Simulation summary

[r2SCAN50] delafossite CuGaO2 (space group R-3m), ε_biax = +0.5% in the (10-10) plane: calculated band gap = 5.79 eV; vs expt.: unstrained CuGaO2 (R-3m): band gap = 2.55 eV (powder, optical absorption)
[HISS] LiFeBr4 (space group I-4), in the LiFeCl4 lattice (remark: doubtful: it relaxed to a cell whose proportions differ from the given one's by over 8%): calculated band gap = 3.52 eV
[HSE06] stannite Cu2CdGeSe4: calculated band gap = 0.87 eV; vs expt.: band gap = 1.2 eV (α, stannite type)
[LDA] Ga2Al3As3Sb2 (space group Imm2): calculated band gap = 0.58 eV
[r2SCAN] Ru2PtCuAl4 (space group C222): calculated band gap = 0.00 eV
[WC] Ir3Si (space group I4/mcm): calculated band gap = 0.00 eV
[r2SCAN+rVV10] W2SO5 (space group P4mm), ε_biax = +1.5% in the (110) plane (remark: doubtful: it relaxed to a cell whose proportions differ from the given one's by over 8%): calculated band gap = 0.83 eV
[AM05] Ti5MoAl2C4 (space group P-3m1): calculated band gap = 0.00 eV
[r2SCAN] Ba2Cu2CoO2S2 (space group I4/mmm), pressurized to 12 GPa: calculated band gap = 0.00 eV
[rev-vdW-DF2] half-Heusler ScRhTe, ε_biax = +1.5% in the (001) plane: calculated band gap = 0.17 eV
[r2SCAN+SOC] Ga4PN2Sb (space group P-4m2): calculated band gap = 0.00 eV
[PBEsol] Rb2AuCuSe2 (space group C2/m), uniaxial strain ε = +2% along [100]: calculated band gap = 1.28 eV
[PBEsol+DMFT] LaPdGe (space group P63/mmc): calculated band gap = 0.00 eV
[HSE06] Be4Te3O (space group P-43m): calculated band gap = 0.59 eV
[HSE06] Ca5VO6 (space group C2/m), uniaxial [010] strain of +2%, laterally clamped (remark: not the ground state): calculated band gap = 2.82 eV
[HSE06] YCrF6 (space group R-3): calculated band gap = 5.77 eV
[HSE06] Sc2Bi3Sb3S12 (space group R3): calculated band gap = 2.44 eV
[vdW-DF-cx] stannite Cu2CdGeTe4: calculated band gap = 0.00 eV
[RS-DDH] Tl3In2Cl2Br3 (space group Cm), biaxially strained by +2.4% in the (001) plane, cell otherwise fixed: calculated band gap = 3.38 eV
[PBEsol+D3(BJ)] Cd4Pb2SSe5 (space group P3m1): calculated band gap = 0.79 eV
[PBEsol] WAg2 (space group Immm): calculated band gap = 0.00 eV
[mBEEF] FeN4 (space group P-1), ε_biax = -3% in the (001) plane: calculated band gap = 0.00 eV
[revTPSS] Ca2Y4PtAu5 (space group I4/mmm): calculated band gap = 0.00 eV
[B3PW91] Mg2SnO4 (space group Imma): calculated band gap = 3.60 eV
[HSE06] LaTaO4 (space group Cmc21): calculated band gap = 4.94 eV
[OFR2] TaNbTe2 (space group P-62m): calculated band gap = 0.00 eV
[HSE06] Rb4ClBr3 (space group Pm-3m), +2.4% uniaxial strain along [110]: calculated band gap = 5.47 eV
[SG4] Cd3Zn2S4Se (space group R3m): calculated band gap = 0.73 eV
[SCAN+rVV10] MoPt2-type WPt2, uniaxial [100] strain of -2.25%, laterally clamped: calculated band gap = 0.00 eV
[N12-SX] Mg3BN3 (space group P4/mmm): calculated band gap = 1.40 eV
[mBJ] KGaSnSeS3 (space group P1), in the KGaGeSeS3 lattice: calculated band gap = 3.10 eV
[LDA] BaMgPt2Zn (space group I-4m2): calculated band gap = 0.00 eV